Within PBE+D3(BJ), VMo$_2$WTe$_8$ (Pm) (-1% equibiaxial strain in (001)) is found to have an electronic density of states near the Fermi level (within about 0.4 eV) of 0.361 states/eV per atom, a ΔE vs. the undeformed cell of 2.471 meV per atom and a ⟨σ$_∥$⟩ (tension positive) of -1.675 GPa.
A sheet of Ga4N3Cl3 was studied in DFT-LDA, where its electron band mass equals 0.37 m0.
Ge$_5$Si$_3$ (R3m) (-1.5% equibiaxial strain in (0001)) was studied in DFT-LDA, where its lattice parameter a equals 3.858 angstrom, its lattice parameter c equals 77.16 angstrom, its mass per unit volume equals 4.481 g cm⁻³, its ⟨d$_{NN}$⟩ equals 2.371 angstrom, its minimum first-shell distance around Si equals 2.348 angstrom and its longest Si–neighbour distance in the first coordination sphere equals 2.382 angstrom.
GaAlAsP (Pmm2) (at 3 GPa) was studied in DFT (PBE), where its calculated E$_{gap}$ equals 1.17 eV.
diniobium carbide (Nb$_2$C) (P$\bar{3}$m1) (+0.5% equibiaxial strain in (0001)) was studied in DFT (PBE), where its minimum optical phonon frequency ω$_{min}$ at the Γ point (imaginary modes negative) equals 145.3 cm^-1.
TiHf2NbO8 (P2) (+1.5% uniaxial strain along [010]) was studied in MACE-MPA-0 (machine-learned potential), where its ΔE vs. the undeformed cell equals 1.080 meV per atom and its longitudinal stress in uniaxial tension (+) or compression (−) equals 1.774 GPa.
Within DFT (PBE), AlLaK$_2$Te$_4$ (C2/m) (remark: without LO-TO splitting) is found to have a top zone-centre optical mode of 236 cm^-1.
PtHfS$_2$Se$_2$ (P2/m) was studied in PBE+D3(BJ), where its mass per unit volume equals 7.704 g cm⁻³, its ⟨d$_{NN}$⟩ equals 2.488 angstrom, its lattice parameter a equals 5.895 angstrom, its unit-cell parameter b equals 3.661 angstrom, its lattice parameter c equals 5.976 angstrom and its lattice angle β of the conventional cell equals 95.53 °.
Within r2SCAN meta-GGA, Hf$_2$SiGeTe$_8$ (Pmmm) is found to have a calculated E$_{gap}$ of 0.00 eV.
Within HSE06@PBE, lead bromide (PbBr$_2$) (Pnma) (uniaxial [100] strain of -1%) is found to have a calculated E$_{gap}$ of 3.26 eV.
HfTiO4 (Cmmm) was studied in DFT (PBE), where its volume equals 11.7 Å3/atom.
Within MACE-MPA-0 (machine-learned potential), GaInCdSe$_4$ (P222) is found to have a heat of formation of -0.60 eV atom⁻¹.
Sn2Pb3CGe4 (R3m) was studied in r2SCAN meta-GGA, where its calculated E$_{gap}$ equals 0.00 eV.
SbBN2 (P-62m) was studied in r2SCAN meta-GGA (remark: doubtful: it includes the strain energy of another functional's geometry), where its heat of formation equals 0.42 eV atom⁻¹.
Within DFT (PBE), NiPtCo$_6$Fe$_6$ (P4mm) is found to have an electronic density of states near the Fermi level (within about 0.4 eV) of 0.850 states/eV per atom, a spin polarization around the Fermi energy of -59.62 % and a largest local magnetic moment (spin contribution) of 2.807 Bohr magnetons.
CdPbTe$_2$ (R$\bar{3}$m) (+0.75% equibiaxial strain in (0001)) was studied in DFT (PBEsol), where its strain along the (0001) plane normal equals -0.833 %.
ZnCdMg$_4$O$_6$ (P2/m) was studied in SevenNet-0+D3(BJ) (machine-learned potential), where its minimum optical phonon frequency ω$_{min}$ at the Γ point (imaginary modes negative) equals 113.6 cm^-1.
MnCu$_2$N$_2$ (P$\bar{3}$m1) was studied in SevenNet-l3i5 (machine-learned potential) (remark: doubtful: it relaxed to a cell whose proportions differ from the given one's by over 8%), where its G$_H$ equals 19.40 GPa, its VRH Young's modulus equals 56.50 GPa, its elastic stiffness constant C$_{11}$ equals 281.6 GPa, its elastic stiffness constant C$_{12}$ equals 189.8 GPa, its elastic stiffness constant C$_{13}$ equals 193.8 GPa and its elastic stiffness constant C$_{33}$ equals 237.3 GPa.
MgHgSe2 (P3m1) was studied in DFT (PBEsol), where its elastic stiffness constant C$_{33}$ equals 74.63 GPa, its elastic stiffness constant C$_{44}$ equals 11.50 GPa, its ν$_H$ equals 0.373, its longitudinal sound speed in the polycrystalline material equals 3.413 km s⁻¹, its speed of sound (shear waves, polycrystal) equals 1.534 km s⁻¹ and its Debye temperature derived from elastic moduli equals 170.9 K.
Within HSE06@PBE, GeSi$_3$O$_8$ (C2) (-1% equibiaxial strain in (001)) is found to have a calculated E$_{gap}$ of 6.57 eV.
Within PW91, Bi$_2$SnPb (P3m1) (remark: doubtful) is found to have a mean magnitude of the group velocity on the Fermi surface of 5.678 10⁵ m/s.
B2 AgSc (Pm$\bar{3}$m) was studied in r2SCAN meta-GGA, where its volume equals 20.0 Å3/atom. Measurements on it find a volume of 19.86 Å³/atom (diffraction).
Ga$_4$TeSe$_3$ (P3m1) was studied in PBE+D3(BJ), where its electron band mass equals 0.09 m0.
Mo (Im-3m) was studied in DFT-LDA, where its volume equals 15.2 Å3/atom. Experimentally, Mo (Im-3m) has a volume of 15.57 Å³/atom (diffraction).
RuIr (P-6m2) (-1% biaxial strain in the (0001) plane) was studied in rev-vdW-DF2, where its electronic density of states near the Fermi level (within about 0.2 eV) equals 0.907 states/eV per atom, its mean magnitude of the group velocity on the Fermi surface equals 5.507 10⁵ m/s, its ΔE vs. the undeformed cell equals 6.789 meV per atom and its ⟨σ$_∥$⟩ (tension positive) equals -7.752 GPa.
RePdS$_4$ (P2/m) was studied in DFT-LDA, where its electronic density of states near the Fermi level (within about 0.2 eV) equals 0.565 states/eV per atom, its G$_H$ equals 44.78 GPa, its VRH Young's modulus equals 113.8 GPa and its ν$_H$ equals 0.270.
Within MACE-MPA-0 (machine-learned potential), NiCo$_4$Fe$_5$ (R$\bar{3}$m) (+2.25% equibiaxial strain in (0001), other strain components zero) is found to have a ΔE vs. the undeformed cell of 17.30 meV per atom and a ⟨σ$_∥$⟩ (tension positive) of 10.06 GPa.
Within PET-OMat-S (machine-learned potential), Al$_9$NbTa$_2$ (Fmmm) (uniaxial ε_[001] = +1.6%, ε$_⊥$ = 0) is found to have a ΔE vs. the undeformed cell of 3.328 meV per atom and a longitudinal stress in uniaxial tension (+) or compression (−) of 4.140 GPa.
AlCo$_2$Sb (Pmn2$_1$) was studied in DFT-LDA (remark: doubtful: it includes the strain energy of another functional's geometry), where its heat of formation equals -0.17 eV atom⁻¹.
Al$_2$Ga$_2$ScN$_5$ (Cm) was studied in HSE06 hybrid DFT, where its calculated E$_{gap}$ equals 3.39 eV.
δ-InNi was studied in DFT (PBE), where its electronic density of states near the Fermi level (within about 0.2 eV) equals 0.469 states/eV per atom and its mean magnitude of the group velocity on the Fermi surface equals 7.137 10⁵ m/s.
Within revPBE+D3(BJ), CuGe$_2$N$_3$ (Cmc2$_1$) (-2.4% equibiaxial strain in (001)) is found to have an electronic density of states near the Fermi level (within about 0.4 eV) of 0.037 states/eV per atom.